First-principles data

When bulk NbP (non-centrosymmetric tetragonal, I41md) is measured, the band gap is 0 eV (metallic, no gap).
Q: What does PBEsol+SOC give for the NbP (11-20) surface (space group P-6m2, hexagonal) (8.2 Å film)?
A: The calculated band gap is 0.00 eV.

Task: estimate the GGA-PBEsol result for As substituting for O (site 3 of 6) in Ta3NbO10 (space group Amm2) (1 in 20).
Answer: substitution energy 5.89 eV

Task: estimate the GGA-PBEsol result for the Cu_Co defect in RuCoPtNi (space group P4mm, tetragonal) (25% Cu).
Answer: spin polarisation near the Fermi level -7.80 %

Q: What does GGA-PBEsol give for ordered NaTa0.5Nb0.5O3 (space group R3, rhombohedral)?
A: The density is 5.805 g/cm³, the mean distance to the nearest neighbour is 2.021 Å, the lattice constant a is 5.495 Å, the lattice constant c is 13.65 Å and the mean distance from Na to its 6 nearest neighbours is 2.509 Å.

Task: estimate the r²SCAN result for SnGeSi6O16 (space group C2).
Answer: lattice constant a 15.78 Å, lattice constant b 7.110 Å and lattice constant c 7.139 Å

Q: What does r²SCAN give for antiperovskite Mn3GaC (remark: doubtful: the k-mesh, or the interpolation on it, may be too coarse)?
A: The density of states within about 0.4 eV of the Fermi level is 0.486 states/eV per atom and the spin polarisation near the Fermi level is -31.66 %.

Task: estimate the LDA result for SbPO4 (space group P21/m, monoclinic).
Answer: hole mass (harmonic mean over directions) 0.910 m_e

Task: estimate the GGA-PBE result for the monoclinic GaAlO3 (100) surface (11.7 Å film) (remark: doubtful: it includes the strain energy of another functional's geometry).
Answer: surface energy 0.77 J/m²

Q: What does GGA-PBEsol give for the (010) surface of CdZnSe2 (space group Cm) (6.2 Å film)?
A: The mean distance to the nearest neighbour is 2.454 Å, the distance between the film's outermost nuclei is 4.623 Å and the shortest distance between two atoms is 2.370 Å.

Q: What does GGA-PBEsol give for ordered YRe2Si0.5Ge0.5C (space group Amm2, orthorhombic)?
A: The density of states within about 0.4 eV of the Fermi level is 0.511 states/eV per atom.

Task: estimate the GGA-PBEsol result for the neutral Ga_Sc defect (site 1 of 2) in ordered ScGa0.5Al0.5S3 (space group R3, rhombohedral) (30-atom cell, from the pure elements).
Answer: formation energy 3.38 eV

Task: estimate the LDA result for the GaBAsSb (11-20) surface (space group R3m, rhombohedral) (3.8 Å film).
Answer: ionization energy 5.37 eV